Calculated properties

Calculations on As₂TeS₂ (R3̄m) with HSE06 yield a calculated Eg^dir of 1.01 eV.

Calculations on ZrAs (Fm3̄m) with r²SCAN yield a V/N of 20.3 Å3/atom. In the lab, ZrAs (P63/mmc) shows a volume of 20.16 Å³/atom (diffraction).

With PBEsol, we obtain for MgHf₄N₅ (I4/m) a calculated Eg of 0.00 eV.

With phonons alone in r2SCAN, at 300 K, we obtain for Ti₂GaN (P6₃/mmc) an electron mean free path λ at 300 K (r2SCAN, with any SOC correction) of 7.6 nm and a phonon-limited electrical resistivity at 300 K (r2SCAN, including any spin-orbit correction) of 21.92 μΩ·cm.

With HSE06, we obtain for CuAlTeSe (Cc) a calculated Eg^dir of 2.17 eV and a calculated band gap in the presence of spin-orbit coupling of 2.06 eV.

With r2SCAN+DMFT at 600 K with a fixed double counting, paramagnetic, from the conductivity under 0.5 eV, we obtain for L21 Co₂FeAl a plasma energy from the DMFT conductivity integrated up to 0.5 eV of 3.26 eV.

Calculations on Y₂O₂Se (I4/mmm) with r2SCAN+rVV10, harmonic yield a lowest zone-center optical phonon frequency from r2SCAN (imaginary modes shown as negative) of 62 1/cm, a highest Γ-point phonon frequency without LO-TO splitting (r2SCAN) of 559 1/cm, a minimum r2SCAN phonon frequency at cell-doubling zone-boundary points (negative if imaginary) of -30 1/cm, a r²SCAN minimum phonon frequency (negative if imaginary, otherwise set to 0) of -30 1/cm and a phonon cutoff frequency from r2SCAN of 635 1/cm.

With Boltzmann equation in the hybrid HSE06, with Ga's mass set to 27, we obtain for Y₂GaTe (Cmcm) (temperature: 300, mass of: Ga, mass: 27.0) (remark: without scattering by electrons; metallic, and in good metals electrons carry most of the heat; the lattice part leaves out scattering by electrons, so may be too high) a b-axis lattice thermal conductivity κ_lat at 300 K with mass substitution on one element (HSE06, phonon BTE) of 3.96 W/(m·K) and a κ_lat,c (300 K, BTE, HSE06, mass substitution on one element) of 10.02 W/(m·K).

Calculations on MgGa₂H₂F₆ (C2/m) with HSE06 yield a calculated Eg^dir of 6.76 eV.

With r²SCAN, we obtain for Sr₂CaWO₆ (P2₁/c) a V/N of 13.9 Å3/atom. In the lab, it shows a volume of 13.84 Å³/atom (293 K, diffraction).

With r2SCAN+rVV10, we obtain for Ag₃HgI₃ (C2/m) a mass density of 6.15 g/cm³, a formation energy ΔEcp relative to the most competing phases of 79 meV/atom and an atomization energy per atom of 2.25 eV per atom.

With Boltzmann equation in r2SCAN+rVV10, we obtain for CdInAsS (R3m) a wave-like tunneling fraction of the lattice thermal conductivity at 300 K from the Boltzmann transport equation with r2SCAN of 0.53 %, a ratio of κL in the most conductive direction to that in the least conductive at 300 K (Boltzmann transport, r²SCAN) of 1.05, a lowest principal lattice thermal conductivity at 300 K from the phonon Boltzmann equation with r2SCAN force constants of 12.32 W/(m·K), an average phonon broadening relative to mode frequency at 300 K from the BTE with the r2SCAN functional of 1.08 % and a κl,avg (300 K, phonon BTE, r2SCAN) of 12.69 W/(m·K).

With r²SCAN, we obtain for a (110) slab of K₂SiN₂ (Ibam) a surface formation energy of 0.31 J/m^2.

With r2SCAN+rVV10, we obtain for S (R-3) an indirect exciton binding energy including ionic screening of 0.3396 eV, an Eb (lowest exciton, electronic + ionic screening) of 0.3396 eV, a radius aX of the lowest-lying exciton (lattice polarisation included) of 4.0 angstrom, a phonon energy at which the cumulative ionic screening reaches 90% of its total of 57 meV and a proportion of the lowest exciton's binding energy removed by lattice screening, whether it is direct or indirect of 2 %.

Calculations on the (112) surface of CuBeGaSe3 (Cm) with r²SCAN yield a surface formation energy of 0.46 J/m^2.

Calculations on orthorhombic BiTaO₄ (temperature: 600, bands: hse06, carriers: electrons, doping: 19) with AMSET without the carriers' screening of phonons (r2SCAN's bands fitted to HSE06's, with spin-orbit coupling) yield an electron mobility at 600 K (AMSET) of 2 cm²/Vs, an electron mobility μe at 600 K along the second-highest-mobility axis (AMSET) of 3 cm²/Vs, a relative contribution of polar optical phonons to electron scattering in the pure crystal at 600 K of 98 %, a 1/τ_POP (electrons, pure crystal, 600 K) of 410.3 per ps, an electron drift mobility μ computed using AMSET at a carrier density of 10¹⁹ cm⁻³ and 600 K of 2 cm²/Vs and an electrical conductivity σ calculated with AMSET for 10¹⁹ cm⁻³ electron doping at 600 K of 4 S/cm.

With r²SCAN, we obtain for Hf₂Si (I4/mcm) a mass density of 11.50 g/cm³, a formation energy ΔEcp relative to the most competing phases of -77 meV/atom and a N(EF) of 0.382 per eV per atom. Experiment gives it a density of 11.49 g/cm³ (Al2Cu type).

Calculations on CaCoGeO₄ (Pnma) with r2SCAN+U yield a V/N of 12.9 Å3/atom.

With r2SCAN+rVV10, with PBEsol+U's ε∞, we obtain for Cs₂MnSnTe₄ (Fddd) a max. Gamma-point phonon frequency (incl. LO/TO splitting) of 209 1/cm and a maximum refractive index n over all polarization directions of 2.76.

With r²SCAN, we obtain for K₂CuTaSe₄ (Fddd) a V/N of 29.6 Å3/atom. In the lab, K2CuTaSe4 (Fddd) shows a volume of 28.92 Å³/atom (293 K, diffraction).

With r²SCAN, we obtain for BaCd (Pm-3m) an incompressibility of 22 GPa.

Calculations on CuCo₄Se₈ (F4̄3m) with r²SCAN yield a magnetic moment of 0.00 μB per atom.

With rev-vdW-DF2, we obtain for Ca₄S₃ (R3̄m) a calculated Eg of 0.00 eV.

Calculations on La3Pt8Ga3 (C2/m) (gap: HSE06, wavelength: 193, period: 100, width: 30, height: 150) with Meep, on r2SCAN yield a wire-grid polarizer extinction ratio at 193 nm of 19.1 dB and a wire grid polarizer transmission (193 nm) of 28 %.